HSE06 gives La2TiO5 (Cmcm) a computed min. direct gap of 4.677 eV and a hole conductivity effective mass (directional harmonic mean) of 1.952 m_e.

LDA (VWN) gives Cd$_{2}$MgSTe$_{2}$ (P3m1, trigonal) a computed min. direct gap of 0.289 eV.

GAM predicts that Ba$_{2}$GaO$_{3}$Br (P4/nmm, tetragonal) (on the lattice of Ba2InO3Br) has a computed min. direct gap of 1.676 eV.

DD-r2SCANH predicts that HfGeO4 (Cmmm) (at 10 GPa) has a computed min. direct gap of 4.451 eV.

DSH gives Y$_{2}$Hf$_{2}$O$_{7}$ (yttrium hafnate) (C2/m, monoclinic) a computed min. direct gap of 7.606 eV.

optPBE-vdW predicts that AgTlI$_{2}$ (I4/mcm, tetragonal) (at 2 GPa) has a computed min. direct gap of 1.538 eV.

HSE06+D3(BJ) gives Sc₂SSeTe (P2₁/m) a computed min. direct gap of 1.437 eV and a hole conductivity effective mass (directional harmonic mean) of 0.371 m_e.

HSE06 predicts that Ge$_{7}$Si (Cm, monoclinic) (+6.75% shear strain between [100] and [010]) has a computed min. direct gap of 0.603 eV, a strain energy per atom of 15.39 meV atom⁻¹ and a shearing stress (τ) of 3.231 GPa.

vdW-DF3-opt1 predicts that Sc$_{4}$Se$_{3}$STe$_{2}$ (C2, monoclinic) has a computed min. direct gap of 0.850 eV.

M06-HF gives Li$_{2}$LaRhO$_{4}$ (P2/m, monoclinic) a computed min. direct gap of 11.15 eV.

HSE06 gives MgGe2I6 (C2/m) a computed min. direct gap of 3.020 eV.

HSE06 predicts that zinc-blende boron phosphide (+1% uniaxial strain along [110]) has a computed min. direct gap of 4.211 eV. As measured, BP (F-43m) has a smallest direct gap of 4.25 eV (film, photo- and electroreflectance).